Simulation summary

At the HSE06 level, the (0001) surface of hexagonal YH3O3 (space group P63/m) (8.7 Å film) shows an ionization potential of 6.44 eV.
At the MS-B86bl level, a free-standing 2D crystal of Cl1 Cr2 I1 Se2 (space group Pmm2) (2 layers) (remark: doubtful) shows an electron affinity of 6.09 eV.
At the GGA-PBEsol level, Cu4 Sn2 Sr1(101) (space group I4/mcm) (14.0 Å film) shows a surface energy of 1.03 J/m2.
At the HISS level, Be1 P2(001) (space group C2/c) (7.5 Å film) shows a calculated band gap of 1.53 eV.
At the PET-MAD-S 1.6 (machine-learned potential) level, the (100) surface of BeZnSn2As4 (space group I-4) (8.6 Å film) shows a surface energy of 0.91 J/m2.
At the LDA level, a thin film exposing the (100) face of Ge1 Ni3 (about 9 Å thick, with Pd for the outermost Ni) shows a work function of 5.15 eV.
According to HISS, a substitutional cobalt impurity at the chromium site (site 2 of 3) in Cr2 Se3 (space group P-31c) (1 in 16) has a largest spin moment on one atom of 3.234 μB.
According to HSE06, Mo3Se3STe2 (space group Cm) has a calculated band gap of 1.24 eV.
According to r²SCAN, the (101) surface of Zr3Ir (space group I-42m) (12.5 Å film) has a density of states within about 0.2 eV of the Fermi level of 1.128 states/eV per atom.
At the HSE06 level, Au1 In1 Pd2 Sn2(10-10) (space group P-3m1) (11.9 Å film) (remark: doubtful: it includes the strain energy of another functional's geometry) shows a surface energy of 0.62 J/m2.
According to r²SCAN+rVV10, Ga substituting for Hg in HgGeTe (space group P3m1) (11.1% Ga) (remark: doubtful: the k-mesh, or the interpolation on it, may be too coarse) has a mean distance from the doped site to its 6 nearest neighbours of 2.999 Å.
At the r²SCAN level, P1 Ru1 Se1(010) (space group P21/c) (5.9 Å film) shows a surface energy of 1.23 J/m2.
According to r²SCAN, Y5Ir4In (space group P4/mmm) has a formation energy of -0.84 eV/atom.
According to AM05, a substitutional mercury impurity at the aluminum site (8-fold site) in Al2 Co2 Hf1 Ir2 Mn1 (space group P-4m2) (1 in 8) (remark: doubtful: it includes the strain energy of another functional's geometry) has a substitution energy of 3.04 eV.
At the MACE-MPA-0 (machine-learned potential) level, Nb4ZnC2As (space group Amm2) shows a volume of 14.7 Å³/atom.
At the HSE06 level, Cd3 Pb1 S1 Se2 Te1 (space group Fmm2) shows a formation energy of -0.59 eV/atom.
At the r²SCAN+rVV10 level, Co1 Fe4(001) (space group Fmmm) (9.9 Å film) shows a work function of 4.95 eV.
At the HSE06 level, Al3 Mg2 Rh1 (space group R-3m) shows a formation energy of -0.51 eV/atom.
According to GGA-PBEsol, C6 Hf3 Nb2 Ta1 (space group C2/m) has a density of states within about 0.4 eV of the Fermi level of 0.293 states/eV per atom, a shear modulus (Hill average) of 215.8 GPa, a Young's modulus (Hill average) of 518.5 GPa, a Poisson's ratio (Hill average) of 0.202, a longitudinal speed of sound in a polycrystal of 7.032 km/s and a transverse speed of sound in a polycrystal of 4.299 km/s.
At the GGA-PBEsol level, Bi2 U1 (space group P4/nmm) (remark: not the ground state) shows a lattice constant a of 4.411 Å and a lattice constant c of 8.791 Å. Measurements on Bi2 U1 (P4/nmm) find a = 4.445, c = 8.908 Å (X-ray powder diffraction).
According to HISS, the (100) surface of YbMn2Ge2 (space group I4/mmm) (7.8 Å film) (remark: doubtful) has a work function of 3.92 eV.
At the r²SCAN level, Mn1 Pt6 Ti5(001) (space group Immm) (11.8 Å film) (remark: doubtful) shows a mean distance to the nearest neighbour of 2.719 Å, a distance between the film's outermost nuclei of 10.28 Å and a shortest distance between two atoms of 2.646 Å.
According to r²SCAN, the (11-20) surface of Co4ZnGa3 (space group R-3m) (8.0 Å film) (remark: doubtful: the cells may be in different spin or electronic states, so their differences needn't come from the stated change) has a density of states within about 0.2 eV of the Fermi level of 0.753 states/eV per atom.
At the PBEsol+D3(BJ) level, S1 Se4 Zn5 (space group I-4) shows a hole mass (harmonic mean over directions) of 0.246 m_e.